Crystal	Space group	Theory	Result	experiment
PbTiO3	Cmcm	r2SCAN+rVV10	E_f -2.59 eV atom⁻¹	PbTiO3 (P4mm): formation enthalpy = -1194 kJ/mol, or -2.476 eV/atom (298 K, Kubaschewski's thermochemical tables)
hexagonal Mg5B	P6/mmm	DFT (PBE)	net spin moment 0.00 μB per atom	-
tetragonal Cu3Ga4Ge	I4/mcm	r2SCAN meta-GGA	E_f 0.15 eV atom⁻¹	-
tetragonal RbMg4PbBi2	P4/mmm	r2SCAN+rVV10	calculated density 5.47 g/cm^3; decomposition energy (negative if stable) 33 meV/atom; E_coh per atom 2.40 eV atom⁻¹; density of states at the Fermi level 0.34 per eV per atom	-
RbZnPS4	I-4	r2SCAN+rVV10	E_f -0.84 eV atom⁻¹	-
tetragonal RbCu4HgP2	I4/mmm	r2SCAN meta-GGA	calculated density 5.11 g/cm^3; decomposition energy (negative if stable) 233 meV/atom; E_coh per atom 2.94 eV atom⁻¹; density of states at the Fermi level 0.42 per eV per atom	-
Ca3Tl2Pb7H4	P4/mmm	r2SCAN+rVV10	E_f -0.31 eV atom⁻¹	-
hexagonal ScVN2	P6_3/mmc	HSE06 hybrid DFT	calculated smallest direct band-gap energy E_g,dir 0.58 eV	-
triclinic Cd2B5O9I·H2O	P1	HSE06 hybrid DFT	calculated smallest direct band-gap energy E_g,dir 4.58 eV	-
orthorhombic Ca2AgSi3	Fmmm	r2SCAN meta-GGA	calculated density 3.51 g/cm^3; decomposition energy (negative if stable) -78 meV/atom; E_coh per atom 4.02 eV atom⁻¹; density of states at the Fermi level 0.13 per eV per atom	-
HfTi3N4	Pm-3m	r2SCAN meta-GGA	cell volume per atom 10.1 Å3/atom	-
ScReC2	P63/mmc	r2SCAN meta-GGA	cell volume per atom 10.7 Å3/atom	-
tetragonal LaYAc2Sb2	P-4m2	phonons alone in r2SCAN, at 300 K	electron MFP at 300 K from r²SCAN 2.0 nm	-
monoclinic Cd5Zr2S4Cl10	P2	r2SCAN+rVV10	calculated band gap 2.02 eV	-
zinc telluride	-	r2SCAN meta-GGA	calculated density 5.61 g/cm^3; decomposition energy (negative if stable) -402 meV/atom; E_coh per atom 2.44 eV atom⁻¹	density = 5.72 g/cm³ (zincblende, 300 K), cohesive energy = 109 kcal/mol (ZnS type, atomization enthalpy at 298 K, thermochemical cycle)
orthorhombic Sr3ReN4	Fmm2	PBEsol with the coupling to phonons	γ 15.34 mJ/(mol K²)	-
tetragonal Na2CuAuH6	I4/mmm	HSE06 hybrid DFT	calculated band gap 0.22 eV	-
hexagonal Hf3Au2BeAl3	P-62m	r2SCAN meta-GGA	net spin moment 0.00 μB per atom	-
orthorhombic LiAlSi2S6	C222	r2SCANh	calculated smallest direct band-gap energy E_g,dir 4.26 eV; calculated density 2.25 g/cm^3	-
tetragonal Ta5As4	I4/m	r2SCAN meta-GGA	electron-phonon resistivity at 300 K 47.6 micro-ohm cm	-
cubic double perovskite Cs2BiAuBr6	-	r2SCAN+rVV10	net spin moment 0.00 μB per atom	-
tetragonal LaNi2P2	I4/mmm	r2SCAN+rVV10	net spin moment 0.00 μB per atom	-
BaPb	Cmcm	PBEsol with the coupling to phonons	γ 2.03 mJ/(mol K²)	-
CsHgBi	Cmcm	r2SCAN+rVV10	calculated density 6.66 g/cm^3; decomposition energy (negative if stable) 86 meV/atom; E_coh per atom 1.68 eV atom⁻¹	-